First-principles data

## trigonal GaGe$_{2}$SbTe$_{5}$ (P3m1)
rev-vdW-DF2 results
volume: 28.4 Å³/atom

## Ge
LDA results
Poisson's ratio (Hill): 0.197
Vickers hardness H$_{V}$ from an empirical formula: 8.356 GPa
v$_{L}$ (polycrystal): 5.154 km s⁻¹
transverse sound velocity v$_{t}$ of the polycrystalline aggregate: 3.166 km s⁻¹
Debye temperature Θ$_{D}$ from the average sound velocity: 372.1 K
lab value: Poisson's ratio = 0.26 (diamond, 300 K), Knoop hardness = 7.65 GPa, longitudinal speed of sound = 5400 m/s, transverse speed of sound = 3.2 km/s (cubic), Debye temperature = 366 K

## V6O7F5 (Amm2), Amm2 order with 62% unlike pairs
r²SCAN results
net spin moment: 0.61 μB per atom

## tetragonal lead titanium tin oxide Pb$_{2}$TiSnO$_{6}$ (P4mm)
vdW-DF-C09 results
calculated band-gap energy: 1.68 eV

## hexagonal NbWS$_{2}$Se$_{2}$ (P$\bar{6}$m2), -1.5% uniaxial strain along [0001]
GFN1-xTB (tight binding) results
D(E) averaged from about 0.2 eV below to about 0.2 eV above E$_{F}$: 0.809 states/eV per atom
energy difference ΔE with respect to the unstrained lattice: 0.891 meV/atom
σ$_{uniaxial}$ (tensile > 0): -1.319 GPa

## tetragonal sodium lithium oxide NaLiO (I4/mmm)
MACE-MPA-0+D3(BJ) (machine-learned potential) results
ΔE relative to F$\bar{4}$3m: 39.29 meV/atom

## cubic gallium phosphide GaP (Pa$\bar{3}$)
GFN1-xTB (tight binding) results
remark: without LO-TO splitting
ω$_{max}$(Γ): 333 cm-1
lab value: GaP (F-43m): highest zone-centre phonon = 364.8 cm⁻¹ (far-infrared ellipsometry)

## orthorhombic calcium titanium tin oxide Ca$_{2}$TiSnO$_{6}$ (Pmm2), at 8 GPa
GGA-PBEsol results
calculated E$_{g}$^dir: 3.380 eV